First-principles data

| formula | symmetry | system | method | volume [Å³/atom] | lab value |
|---|---|---|---|---|---|
| B₄N₂PAs | P3m1 | 3 GPa | TM | 9.0 | - |
| ordered W₀.₅Mo₀.₅S₂ | Amm2 | - | r2SCAN+D3(BJ) | 18.2 | - |
| Sc2ZnAl | Pmma | - | DFT-PBEsol | 18.4 | - |
| Ti2TaAl3 | Cmmm | - | DFT-PBEsol | 15.9 | - |
| Ba₂As | I4/mmm | - | GAM | 41.4 | volume = 38.07 Å³/atom (diffraction) |
| BTaO₄ | I4₁/amd | - | DFT-r2SCAN | 8.9 | volume = 8.82 Å³/atom (diffraction) |
| 3R-AgAlO₂ | - | - | DFT-r2SCAN | 11.0 | AgAlO2 (P63/mmc): volume = 11.09 Å³/atom (diffraction) |
| chalcopyrite-type LiPN₂ | - | - | PET-OMat-S+D3(BJ) (machine-learned potential) | 9.1 | volume = 9.31 Å³/atom (diffraction) |
| Y4As3Sb | Cmmm | - | DFT-r2SCAN | 26.0 | - |
| Ca₃Se₂Te | P3̄m1 | - | SOGGA | 27.0 | - |
| InGa4Sb5 | R3m | at 1.5 GPa | DFT-r2SCAN | 29.3 | - |
| Ti₂AuB₂ | Cmmm | - | DFT-PBEsol | 11.5 | - |
| ordered Sn₀.₅Ge₀.₅As | I4̄2d | - | MS1 | 25.0 | - |
| TaTi₃C₄ | Cmmm | - | GFN1-xTB (tight binding) | 9.2 | - |
| Mn6FeCoNi4 | I4/mmm | - | DFT-PBEsol | 11.5 | - |
| Ba₂IrNiO₆ | Fm3̄m | (001) in-plane biaxial strain of +2% | r2SCAN+rVV10 | 13.1 | - |